Computed values

Fe₄PtNi₃ (P4/mmm, tetragonal) by EAM (force field) -> VRH shear modulus G 48.17 GPa, E_Hill 130.9 GPa, C11 174.6 GPa, C12 147.9 GPa, C13 141.4 GPa, C33 175.0 GPa
β-tin selenide by DFT (LDA) (remark: doubtful) -> calculated energy gap 0.27 eV; vs measured: SnSe (B29, Pnma): band gap = 0.88 eV
NbMoS4 (P-6m2), +4.5% biaxial strain in the (0001) plane, other dimensions held by PBE+D3(BJ) -> average DOS within approximately ±0.2 eV of the Fermi level 0.493 states/eV per atom, ΔE vs. the undeformed cell 55.48 meV/atom, average in-plane stress (tensile positive) 9.935 GPa
GeSnS₃Se (P3m1, trigonal) by DFT-PBE -> direction-averaged hole mass mh (harmonic mean) 0.639 m0
cobalt(II) iodide (C2/m, monoclinic) by rVV10 (remark: doubtful: the cell's symmetry or starting geometry may have kept it from a lower structure) -> minimum first-shell coordination distance d_min of Co 2.676 Å, maximum first-shell bond length around cobalt 2.846 Å
Li₁₀CoSn₃O₁₂ (C2, monoclinic) by PBE+U -> mean atomic volume 9.9 A^3/atom
ScGa₂AlN₄ (Cmm2, orthorhombic) by MACE-MPA-0 (machine-learned potential) -> mean atomic volume 9.9 A^3/atom
In₂S₂Se (P-3m1, trigonal) by r2SCAN+rVV10 -> calculated energy gap 0.00 eV
Ti₂CoCu (P4/mmm, tetragonal) by EAM (force field) -> lowest optical phonon frequency at Γ (imaginary shown as negative) 170.3 cm^-1
δ-vanadium nitride by DFT-PBE -> B0 315 GPa; vs measured: VN (Fm-3m): bulk modulus = 267.7 GPa (film, from elastic constants measured by line-focus acoustic microscopy)
CaCo₂B₂O₇ (R3c, rhombohedral) by PBE+U -> net magnetization 0.17 μ_B/atom
gallium(II) sulfide, nanosheet by DFT-PBEsol -> average in-plane Young's modulus of the sheet 81.64 N/m
rutile iron(II) fluoride by SevenNet-0 (machine-learned potential) (remark: without LO-TO splitting) -> highest-frequency Γ mode without LO–TO splitting 365 cm^-1; vs measured: highest zone-centre phonon = 496 cm⁻¹ (polarized Raman scattering at room temperature)
ordered Mg₀.₅Zn₀.₅O (P3m1, trigonal), P3m1-ordered, unlike-pair fraction 17% by DFT (r2SCAN) (remark: doubtful: it includes the strain energy of another functional's geometry) -> E_f -2.27 eV atom⁻¹
lanthanum yttrium sulfide (P3m1, trigonal), under uniaxial strain of +3.6% in the [0001] direction, other dimensions fixed by DFT-PBE -> ⟨dNN⟩ 2.818 Å, minimum first-shell coordination distance d_min of S 2.690 Å, maximum first-shell bond length around sulfur 3.788 Å
Y₂BiP₃ (P-6m2, hexagonal), using the Y₂TlP₃ cell parameters by DFT-PBE (remark: doubtful) -> average DOS within approximately ±0.2 eV of the Fermi level 0.109 states/eV per atom
Gd₄IrGa₁₂ (Im-3m, cubic) by PBE+U -> mean atomic volume 19.3 A^3/atom
Zr₃N (R-3c, rhombohedral) by DFT (r2SCAN) -> mean atomic volume 18.2 A^3/atom
Ti2W3CN4 (P3m1), -1.5% biaxial strain in the (0001) plane by PET-MAD-S 1.6 (machine-learned potential) -> mean atomic volume 9.8 A^3/atom
HfTa2Nb4N7 (Cm) by DFT-PBE -> E_f -1.11 eV atom⁻¹
GaSbPAs (R3m) by DFT-PBEsol -> average DOS within approximately ±0.2 eV of the Fermi level 0.151 states/eV per atom, Fermi-surface average of vF 5.032 10⁵ m/s
Nb₄Zn₃Al₆Si₃ (Pmm2, orthorhombic) by DFT (LDA) (remark: doubtful: it includes the strain energy of another functional's geometry) -> E_f -0.37 eV atom⁻¹
W3MoS2Se6 (Pm), +3% uniaxial strain along [010] by optB88-vdW -> conduction-band effective mass 0.61 m0
Zn₂PI, nanosheet, using the Zn₂PBr cell parameters by DFT-PBEsol (remark: doubtful) -> E_vac − E_CBM 2.57 eV
ordered SnS₁.₂₅Se₀.₇₅ (R3m, rhombohedral), ε_[1-100] = -0.75%, uniaxial by DFT (r2SCAN) -> calculated energy gap 0.91 eV; vs measured: unstrained SnS1.25Se0.75 (alloy, P-3m1): optical gap = 1.71 eV (300 K, piezoreflectance)
CaVS₃ (P4mm, tetragonal) by SevenNet-0 (machine-learned potential) (remark: doubtful: it relaxed to a cell whose proportions differ from the given one's by over 8%) -> mean atomic volume 22.2 A^3/atom
BiScAl₂O₆ (R3, rhombohedral), using the BiFeAl₂O₆ cell parameters by hybrid DFT (HSE06) -> calculated direct band gap 4.288 eV
ZrTi₃Ge₄Si₄ (C2, monoclinic) by PET-MAD-S 1.6 (machine-learned potential) -> lowest optical phonon frequency at Γ (imaginary shown as negative) 97.88 cm^-1
PdCoNi₂ (F-43m, cubic) by DFT-PBE -> E_f 0.15 eV atom⁻¹
InGaSe2, sheet, +1.6% uniaxial strain along a shortest lattice vector by HSE06@PBE -> calculated direct band gap 2.496 eV
InGaSb₂N₄ (Pm, monoclinic) by SCAN -> mean atomic volume 16.6 A^3/atom
rock-salt ZnS (Fm-3m) by DFT-PBE -> E_f -0.51 eV atom⁻¹; vs measured: ZnS (phase not stated): formation enthalpy = -202.9 kJ/mol (298 K)